Simulation summary

HISS+SOC predicts that Pb4SSe2Te (P2/m) (+0.8% biaxial strain in the (001) plane) (remark: doubtful: the gap is so narrow that the bands may be crossed or inverted) has a calculated electronic band gap of 0.12 eV.

HSE06 predicts that orthorhombic SnPtO<sub>4</sub> (Cmmm, orthorhombic) has a calculated electronic band gap of 1.41 eV.

CAM-B3LYP+SOC predicts that monoclinic Ba<sub>2</sub>SiSe<sub>4</sub> (P2<sub>1</sub>/m, monoclinic) has a calculated electronic band gap of 5.97 eV.

WC predicts that tetragonal ordered IrGa<sub>0.5</sub>Al<sub>0.5</sub> (P4/mmm, tetragonal) (on the lattice of Co2GaAl) has a calculated electronic band gap of 0.00 eV.

LDA gives MgGeAs2 (I-42d) a calculated electronic band gap of 0.59 eV.

HSE12 predicts that Ni2In-type dicobalt germanide has a calculated electronic band gap of 0.00 eV. In experiments on Co2Ge (P63/mmc), the band gap is 0 eV (hexagonal, metallic, no gap).

PBEsol+D3(BJ) gives Hg2Te2Se3S (Cm) (+1.5% biaxial strain in the (001) plane) a calculated electronic band gap of 0.18 eV.

HSE06 predicts that monoclinic MoCu<sub>2</sub>Al (P2/m, monoclinic) (on the lattice of TiCu2Al) has a calculated electronic band gap of 0.00 eV.

SCAN0 gives orthorhombic ScIn<sub>2</sub>N<sub>3</sub> (Imm2, orthorhombic) a calculated electronic band gap of 2.95 eV.

HSE06 predicts that hexagonal gadolinium oxysulfide has a calculated electronic band gap of 3.84 eV. In experiments on it, the optical gap is 4.6 eV (roughly, at an unstated temperature).

HSE06 predicts that trigonal ordered Cd<sub>0.375</sub>Hg<sub>0.25</sub>Zn<sub>0.375</sub>S (P3m1, trigonal) (at 3 GPa) has a calculated electronic band gap of 1.67 eV.

revM06 gives tetragonal Rb<sub>3</sub>CdH<sub>5</sub> (I4/mcm, tetragonal) (+1.6% biaxial strain in the (001) plane) a calculated electronic band gap of 5.66 eV.

HSE06+D3 gives trigonal Pb<sub>2</sub>CdI<sub>6</sub> (P-31m, trigonal) (-0.75% biaxial strain in the (0001) plane) a calculated electronic band gap of 3.16 eV.

HSE06+D3(BJ) gives trigonal ordered In<sub>0.5</sub>Ga<sub>0.5</sub>S<sub>0.5</sub>Se<sub>0.5</sub> (P3m1, trigonal) (+1.5% biaxial strain in the (0001) plane) a calculated electronic band gap of 1.13 eV.

PBEsol gives orthorhombic BaMnNiAs<sub>2</sub> (F222, orthorhombic) a calculated electronic band gap of 0.00 eV.

HISS predicts that monoclinic ordered Mg<sub>2</sub>Ta<sub>0.5</sub>Nb<sub>0.5</sub>N<sub>3</sub> (C2, monoclinic) has a calculated electronic band gap of 2.57 eV.

rev-vdW-DF2 predicts that rhombohedral TlBiS<sub>2</sub> (thallium bismuth sulfide) (R-3m, rhombohedral) (at 2 GPa) has a calculated electronic band gap of 0.22 eV. In the lab, TlBiS2 (R-3m) at ambient pressure shows a band gap of 0.4 eV.

PBEsol+DMFT predicts that monoclinic Ni<sub>4</sub>CdSb (C2/m, monoclinic) has a calculated electronic band gap of 0.00 eV.

PBEsol gives trigonal Sc<sub>2</sub>Se (P-3m1, trigonal) a calculated electronic band gap of 0.00 eV.

HSE06 gives BaSe (R3m) a calculated electronic band gap of 2.92 eV. In experiments on BaSe (Fm-3m), the band gap is 3.7 eV.

r2SCAN+SOC gives Ga (Cmcm) a calculated electronic band gap of 0.00 eV. Measurements on Ga (Cmce) find a band gap of 0 eV (a metal, no gap).

HSE06 predicts that tetragonal Ta<sub>5</sub>Hg (P4/mmm, tetragonal) has a calculated electronic band gap of 0.00 eV.

vdW-DF-C09 predicts that Ca2LaTaO6 (R-3) has a calculated electronic band gap of 3.75 eV.

LDA predicts that tetragonal NiCuIn<sub>4</sub> (I422, tetragonal) has a calculated electronic band gap of 0.00 eV.

DD-r2SCANH+SOC predicts that tetragonal CsSrH<sub>2</sub>F (P4/mmm, tetragonal) (at 1.5 GPa) has a calculated electronic band gap of 5.32 eV.

HISS gives tetragonal KAg<sub>2</sub>SbSe<sub>4</sub> (I-42m, tetragonal) a calculated electronic band gap of 1.53 eV.

AM05 predicts that cubic TaHfWMo (F-43m, cubic) has a calculated electronic band gap of 0.00 eV.

WC+SOC predicts that Hf2RuRh (Fm-3m) has a calculated electronic band gap of 0.00 eV.

AM05 gives orthorhombic ordered Zn<sub>0.25</sub>Mg<sub>0.75</sub>Se<sub>0.25</sub>Te<sub>0.75</sub> (Pmm2, orthorhombic) a calculated electronic band gap of 1.57 eV.

SCAN predicts that Ti6ZnTe2 (P-62m) has a calculated electronic band gap of 0.00 eV.

HISS gives tetragonal ordered BaScAs<sub>0.25</sub>P<sub>0.75</sub> (I4mm, tetragonal) a calculated electronic band gap of 0.00 eV.

HSEsol gives monoclinic Sn<sub>4</sub>PbGeSi<sub>2</sub> (Cm, monoclinic) (+1.5% biaxial strain in the (001) plane) a calculated electronic band gap of 0.00 eV.